DFT results

1. ilmenite-type MgGeO3 (R-3), +1.5% uniaxial strain along [11-20]: DFT (PBE) me* 0.35 mₑ
2. GeTiO3 (Amm2): DFT (PBE) (remark: doubtful) me* 1.63 mₑ
3. GeSiAs2O (Cc): r2SCAN meta-GGA me* 0.35 mₑ
4. FeMg3S8 (R-3): DFT (PBEsol) (remark: doubtful: the gap is so narrow that the bands may be inverted) me* 1.40 mₑ
5. rhombohedral BiFeO3 (R3c), +1.5% biaxial strain parallel to (0001): DFT (PBEsol) (remark: doubtful) me* 4.14 mₑ
6. Cd3Zn2Se5 (R3m), +0.5% biaxial strain parallel to (11-20): r2SCAN meta-GGA me* 0.10 mₑ
7. GeSi2O6 (C2): DFT (PBEsol) me* 0.52 mₑ
8. Cd2SSe (R3m), +1.5% biaxial (0001) strain at constant perpendicular cell length: vdW-DF me* 0.07 mₑ
9. wurtzite InP: DFT (PBE) me* 0.04 mₑ [experimental value: InP (P63mc): electron mass = 0.078 m_e (nanostructure, along c, magneto-photoluminescence up to 29 T)]
10. Zr4SiO10 (R-3m): r2SCAN meta-GGA me* 2.34 mₑ
11. CSi5N8 (I-4): GFN1-xTB (tight binding) me* 1.00 mₑ
12. GeSi4C5 (P3m1): GFN1-xTB (tight binding) me* 0.54 mₑ
13. ZrSi2O6 (C222), on the lattice of GeSi2O6: DFT-LDA me* 0.72 mₑ
14. BaSr3F8 (R-3m), +1% biaxial strain parallel to (0001): WC me* 0.49 mₑ
15. W3MoSe8 (Pmm2): PBE+D3(BJ) (remark: doubtful) me* 0.75 mₑ
16. CdZnSe2 (P63mc), +3% biaxial strain parallel to (0001): vdW-DF-C09 me* 0.08 mₑ
17. Hf3GeO8 (P2/m), under 3 GPa: GLLB-SC me* 0.62 mₑ
18. HfSnO4 (P-4m2): DFT (PBE) me* 0.30 mₑ
19. Pb2CdI6 (P3m1): PBEsol+D3 me* 0.44 mₑ
20. LaAgSTe (P21/c): DFT (PBE) me* 0.38 mₑ
21. SnPb3O4 (I4mm): rev-vdW-DF2 me* 0.32 mₑ
22. LaScBr4Cl2 (Pm), +1.5% [001] uniaxial strain: DFT (PBEsol) (remark: doubtful: it relaxed to a cell whose proportions differ from the given one's by over 8%) me* 1.89 mₑ
23. SnGeO4 (Pmn21): DFT (PBEsol) me* 0.19 mₑ
24. KScZr2O6 (I-42m): DFT (PBEsol) (remark: doubtful) me* 1.99 mₑ